With PET-OMat-S (machine-learned potential), we obtain for W₂Mo (space group Fmmm, No. 69) (-1.5% [100] uniaxial strain) a V/N of 15.9 Å³ per atom. Calculations on CaPd₂Ge₂ (space group I4/mmm, No. 139) with PBE yield a V/N of 19.3 Å³ per atom. Calculations on HfZr₂NbO₈ (space group P4̄m2, No. 115) (+0.75% equibiaxial strain in (001)) with PET-OMAD-S (machine-learned potential) yield a V/N of 11.0 Å³ per atom. With PW91, we obtain for monoclinic NiP2 (space group C2/c) (+1.6% biaxial strain in the (100) plane) a V/N of 15.2 Å³ per atom. When unstrained NiP2 (C2/c) is measured, the volume is 14.59 Å³/atom (diffraction). Calculations on Sn2GeSiO8 (space group Cmmm) (+4.5% biaxial strain in the (001) plane) with MACE-MPA-0 (machine-learned potential) yield a V/N of 11.3 Å³ per atom. With MACE-MPA-0 (machine-learned potential), we obtain for Pb₃Ti₂SiO₉ (space group P4/mmm, No. 123) a V/N of 12.0 Å³ per atom. With Stillinger-Weber (force field), we obtain for CdS (space group P3m1) (+3% biaxial strain in the (0001) plane) a V/N of 26.0 Å³ per atom. Experimentally, unstrained CdS (F-43m) has a volume of 24.81 Å³/atom (diffraction). With PBE, we obtain for In₂GaAlSb₄ (space group R3m, No. 160) a V/N of 33.3 Å³ per atom. Calculations on Sc₂InN₃ (space group I4/mmm, No. 139) with PBEsol yield a V/N of 11.7 Å³ per atom. Calculations on Mg₂ZnO₃ (space group P3̄m1, No. 164) (-2.4% equibiaxial strain in (0001)) with r2SCAN+D4 yield a V/N of 9.0 Å³ per atom. With PBEsol, we obtain for Ge3S2Se (space group P-3m1) a V/N of 19.8 Å³ per atom. Calculations on Rb₂PdC₂ (space group P3̄m1, No. 164) (+0.75% equibiaxial strain in (0001)) with PET-MAD-S 1.6+D3(BJ) (machine-learned potential) yield a V/N of 26.0 Å³ per atom. In experiments on unstrained Rb2PdC2 (P-3m1), the volume is 26.30 Å³/atom (diffraction). Calculations on Zn4ZrGeSi2N8 (space group P1) with vdW-DF-cx yield a V/N of 11.5 Å³ per atom. With CHGNet 0.3.0 (machine-learned potential), we obtain for MgCdSTe (space group R3m, No. 160) (-0.5% equibiaxial strain in (112̄0)) a V/N of 29.1 Å³ per atom. With PBE, we obtain for InGa₅AsSb₅ (space group Cm, No. 8) a V/N of 30.0 Å³ per atom. With PBEsol, we obtain for ZrV₄C₃ (space group P6₃/mmc, No. 194) (under 5 GPa pressure) a V/N of 10.8 Å³ per atom. With PET-OMat-S (machine-learned potential), we obtain for ScGaN₂ (space group R3̄m, No. 166) a V/N of 10.7 Å³ per atom. Calculations on In₄PAs₂Sb (space group Amm2, No. 38) (-0.8% [010] uniaxial strain) with GFN1-xTB (tight binding) yield a V/N of 28.7 Å³ per atom. With PET-MAD-S 1.6+D3(BJ) (machine-learned potential), we obtain for InGaNAs (space group P3m1, No. 156) (+1% equibiaxial strain in (0001)) a V/N of 18.9 Å³ per atom. Calculations on Co₃Cu₄ (space group R3̄m, No. 166) (+2% equibiaxial strain in (0001)) with PET-OMat-S (machine-learned potential) yield a V/N of 11.7 Å³ per atom. With rigid-ion Morse (force field), we obtain for lithium niobate-type MgTiO₃ a V/N of 10.3 Å³ per atom. In the lab, MgTiO3 (R-3) shows a volume of 10.26 Å³/atom (diffraction). With SevenNet-0 (machine-learned potential), we obtain for Nb₃Sn (space group P6₃/mmc, No. 194) a V/N of 19.2 Å³ per atom. As measured, Nb3Sn (Pm-3n) has a volume of 18.33 Å³/atom (diffraction). With PBE, we obtain for Tb₅NiSb₉ (space group P4/n, No. 85) a V/N of 26.8 Å³ per atom. With PBEsol, we obtain for Ru₄Ir (space group Cm, No. 8) a V/N of 13.5 Å³ per atom.